Calculated properties

| formula | space group | case | theory | remark | result | measured |
|---|---|---|---|---|---|---|
| InAsSSe3 | P1 | - | hybrid DFT (HSE06) | - | theoretical minimum direct energy gap 2.646 eV; hole conductivity effective mass (directional harmonic mean) 0.834 mₑ | - |
| CsCl2 | C2/m, no. 12 | on the lattice of CsBr2 | evGW0@r²SCAN | - | theoretical minimum direct energy gap 5.988 eV | - |
| AlGaScN3 | Imm2, no. 44 | +0.75% uniaxial strain along [010] | DFT-PBEsol | - | unit-cell edge length a 2.995 Å; lattice constant b 4.374 Å; c lattice constant 8.934 Å; density 5.211 g/cm3; mean nearest-neighbour distance 2.066 Å; shortest N nearest-neighbour distance 2.028 Å | - |
| Au2RbK | P4/mmm, no. 123 | - | PET-OMAD-S (machine-learned potential) | - | ΔEf -0.1 eV atom⁻¹ | - |
| NiAs-type SnCu | P63/mmc | -2.4% biaxial strain in the (10-10) plane | PET-OMAD-S (machine-learned potential) | - | volume 18 Å³ per atom | unstrained SnCu (P63/mmc): volume 19.33 Å³/atom (diffraction) |
| LiRhS2 | P-3m1 | - | PET-OMat-S (machine-learned potential) | - | ΔEf -0.8 eV atom⁻¹ | - |
| 2H-TaS2 | P63/mmc | +1.5% uniaxial strain along [11-20] | LDA (VWN) | - | density of states within about 0.2 eV of the Fermi energy 0.807 states/eV per atom | - |
| MgPd3O6 | Cmmm, no. 65 | - | r²SCAN+rVV10 | - | ΔEf -1.1 eV atom⁻¹ | - |
| IrSrO6I | P312, no. 149 | - | BLYP | without LO-TO splitting | highest phonon wavenumber at q = 0 (without LO–TO splitting) 623 1/cm | - |
| Ga2Ir6YGd3 | R3m, no. 160 | - | DFT-PBEsol | - | density 14.58 g/cm3; mean nearest-neighbour distance 2.691 Å; unit-cell edge length a 5.512 Å; c lattice constant 24.06 Å; mean nearest-neighbour (NN) distance of yttrium for a coordination number of 16 3.151 Å; mean nearest-neighbour (NN) distance of gadolinium for a coordination number of 16 3.152 Å | - |
| CNH6F | R3m, no. 160 | +1.5% biaxial strain in the (0001) plane, other dimensions held | HSE06+D3 | without LO-TO splitting | highest phonon wavenumber at q = 0 (without LO–TO splitting) 3156 1/cm | - |
| PtMoTiHf | P4mm, no. 99 | - | DFT-PBEsol | - | volume 16 Å³ per atom | - |
| Pb4BeSSe4 | R3m, no. 160 | - | DFT-PBEsol | - | average electron effective mass 0.54 mₑ | - |
| Cd3Ge3S2Se2Te2 | Cm, no. 8 | - | DFT-PBEsol | doubtful: differences from other cells or methods may come from unequal k-meshes, smearings or other settings; without LO-TO splitting | highest phonon wavenumber at q = 0 (without LO–TO splitting) 228 1/cm | - |
| MgLi2GeTe4 | I-4, no. 82 | -1% biaxial strain in the (001) plane | hybrid DFT (HSE06) | - | theoretical minimum direct energy gap 2.145 eV | - |
| VO | R-3m, no. 166 | - | DFT (r2SCAN) | - | volume 9 Å³ per atom | VO (Fm-3m): volume 8.74 Å³/atom (diffraction) |
| Zr4N4At3Br | Fmm2, no. 42 | - | r²SCAN+SOC | - | theoretical band gap Eg 0.7 eV | - |
| B5N2As2Sb | R3m | - | hybrid DFT (HSE06) | - | theoretical band gap Eg 0.0 eV | - |
| ZnCd2MgS2O2 | Pm, no. 6 | - | rMS-RPBEl | - | average electron effective mass 0.19 mₑ | - |
| alpha-AuO2F6 | - | at 1 GPa | rVV10 | - | largest local magnetic moment (spin contribution) 0.323 Bohr magnetons | - |
| Zn2OS | I-42d | - | DFT (LDA) | - | hole conductivity effective mass (directional harmonic mean) 0.447 mₑ; Voigt–Reuss–Hill shear modulus 39.15 GPa; VRH-averaged elastic modulus E 105.7 GPa; C11 143.1 GPa; C12 100.7 GPa; C13 103.8 GPa | - |
| WAlInO6 | P-31c, no. 163 | - | r²SCAN+D3(BJ)-ATM | - | volume 11 Å³ per atom | - |
| Be3Sn3Se4Te2 | P3m1, no. 156 | - | PET-MAD-S 1.6 (machine-learned potential) | - | ΔEf -0.4 eV atom⁻¹ | - |
| SnHgAgCuS4 | I-4, no. 82 | +0.75% biaxial strain in the (001) plane | B3PW91 | - | theoretical minimum direct energy gap 0.996 eV | - |
| AgCuHgGeSe4 | I-4 | -1% biaxial strain in the (100) plane | PET-MAD-S 1.6+D3(BJ) (machine-learned potential) | - | lowest optical phonon frequency at Γ (imaginary shown as negative) 22.24 1/cm | - |
| Ag2LuGaSe2Te2 | C2 | - | DFT (r2SCAN) | - | ΔEf -0.7 eV atom⁻¹ | - |
| Pd5CuTi2 | I4/mmm, no. 139 | - | EAM (force field) | - | volume 15 Å³ per atom | - |
| Ta3NbSe8 | R-3m | - | r²SCAN+D3(BJ) | - | volume 22 Å³ per atom | - |
| InGa3P2Sb2 | P3m1 | +3% biaxial strain in the (0001) plane | DFT (r2SCAN) | - | unit-cell edge length a 4.293 Å; c lattice constant 13.60 Å; density 4.815 g/cm3; mean nearest-neighbour distance 2.548 Å; shortest In nearest-neighbour distance 2.578 Å; maximum first-shell bond length around indium 2.610 Å | - |
| Si4GeSn3 | P2, no. 3 | - | PET-MAD-S 1.6 (machine-learned potential) | - | θD from elastic constants 316.8 K | - |
| NaLiTe | F-43m | - | PET-MAD-S 1.6 (machine-learned potential) | - | volume 28 Å³ per atom | NaLiTe (Pnma): volume 25.07 Å³/atom (diffraction) |
| AgMnSc2C | P4/mmm, no. 123 | +0.5% uniaxial strain along [001] | r²SCAN+rVV10 | - | net magnetic moment μ 0.0 μB/atom | - |